DFT results

At the MACE-MPA-0+D3(BJ) (machine-learned potential) level, NiRuSi<sub>2</sub> (P2<sub>1</sub>, No. 4) shows a volume of 11.8 Å³/atom.

According to BLYP+D3(BJ), AgAuNa<sub>6</sub>O<sub>2</sub> (Fm-3m, No. 225) has a volume of 17.7 Å³/atom.

According to PBE+D3(BJ), BiSSb<sub>3</sub>Se<sub>3</sub>Te<sub>2</sub> (Cm, No. 8) has a volume of 28.5 Å³/atom.

At the PET-OMat-S (machine-learned potential) level, SnSiGe2S8 (C2) shows a volume of 25.7 Å³/atom.

According to MACE-MPA-0 (machine-learned potential), Li<sub>8</sub>SSe<sub>3</sub> (Pm-3m, No. 221) has a volume of 17.7 Å³/atom.

At the SevenNet-0 (machine-learned potential) level, AsB<sub>8</sub>N<sub>4</sub>P<sub>3</sub> (R3m, No. 160) shows a volume of 8.9 Å³/atom.

According to DFT (PBEsol), Ag<sub>3</sub>P<sub>7</sub>Sn (P2<sub>1</sub>/m, No. 11) has a volume of 19.5 Å³/atom. As measured, Ag3P7Sn (P21/m) has a volume of 19.82 Å³/atom (diffraction).

According to PET-OMat-S (machine-learned potential), Hf<sub>3</sub>Zr<sub>2</sub> (C2/m, No. 12) has a volume of 22.8 Å³/atom.

According to PBE+D3(BJ), AlC<sub>2</sub>Ga<sub>3</sub>O<sub>2</sub> (Pm, No. 6) has a volume of 12.3 Å³/atom.

At the DFT (PBE) level, MoN (molybdenum mononitride) (P6<sub>3</sub>/mmc, No. 194) shows a volume of 10.1 Å³/atom. In experiments on MoN (P63mc), the volume is 10.01 Å³/atom (diffraction).

According to PET-OMat-S+D3(BJ) (machine-learned potential), C<sub>2</sub>PdRb<sub>2</sub> (P-3m1, No. 164) has a volume of 26.2 Å³/atom. In experiments on it, the volume is 26.30 Å³/atom (diffraction).

According to EAM (force field), AgAl<sub>2</sub>Pd (Fm-3m, No. 225) has a volume of 17.0 Å³/atom.

According to DFT (PBEsol), Ge<sub>3</sub>Hf<sub>2</sub>N<sub>8</sub>Si (R-3m, No. 166) has a volume of 10.8 Å³/atom.

At the DFT (PBEsol) level, AlAs<sub>2</sub>GaIn<sub>3</sub>P<sub>3</sub> (Cm, No. 8) shows a volume of 24.7 Å³/atom.

According to DFT (PBE), BGaP<sub>2</sub> (P3m1, No. 156) has a volume of 16.0 Å³/atom.

At the DFT (PBEsol) level, CuRu<sub>3</sub> (Pm-3m, No. 221) shows a volume of 13.0 Å³/atom.

At the DFT (r2SCAN) level, BaNCSCl (P21/m) shows a volume of 23.5 Å³/atom. Experimentally, it has a volume of 23.32 Å³/atom (diffraction).

According to r2SCAN+D3(BJ)-ATM, Ti3F6Br5Cl (C2) has a volume of 24.1 Å³/atom.

At the MACE-MPA-0 (machine-learned potential) level, GeMg<sub>2</sub>O<sub>6</sub>Si (Cm, No. 8) shows a volume of 10.0 Å³/atom.

At the DFT (PBE) level, TiMo2 (Fmmm) shows a volume of 15.9 Å³/atom.

At the DFT (r2SCAN) level, Ti2CN (C2/m) shows a volume of 9.8 Å³/atom.

According to DFT (PBEsol), GaP (gallium monophosphide) has a volume of 20.1 Å³/atom. Measurements on it find a volume of 20.24 Å³/atom (diffraction).

At the MACE-MPA-0 (machine-learned potential) level, Mg<sub>2</sub>N<sub>4</sub>SiSn (I-4, No. 82) shows a volume of 12.6 Å³/atom.

At the DFT (PBEsol) level, AlGa (Pm, No. 6) shows a volume of 16.7 Å³/atom.

At the PET-OMat-S+D3(BJ) (machine-learned potential) level, BiSbTe<sub>3</sub> (R3m, No. 160) shows a volume of 32.9 Å³/atom.

At the DFT (LDA) level, Si3Ge5 (P-43m) shows a volume of 20.9 Å³/atom.

According to DFT (PBE), NaLiCO<sub>3</sub> (sodium lithium carbonate) (C2/m, No. 12) has a volume of 11.5 Å³/atom. When NaLiCO3 (P1) is measured, the volume is 10.78 Å³/atom (295 K, diffraction).

According to PET-OMAD-S (machine-learned potential), HfN<sub>2</sub>Ta (P-6m2, No. 187) has a volume of 10.9 Å³/atom.

At the MACE-MPA-0 (machine-learned potential) level, Ca<sub>6</sub>GeO<sub>2</sub>Sn (Fm-3m, No. 225) shows a volume of 22.5 Å³/atom.

At the DFT (r2SCAN) level, BiCaFZn (P4/nmm, No. 129) shows a volume of 20.8 Å³/atom.

According to DFT (PBEsol), GeO<sub>2</sub>Sn (Cm, No. 8) has a volume of 15.4 Å³/atom.

According to MACE-MPA-0 (machine-learned potential), zincospiroffite (O<sub>8</sub>Te<sub>3</sub>Zn<sub>2</sub>) has a volume of 15.5 Å³/atom. Experimentally, it has a volume of 14.82 Å³/atom (diffraction).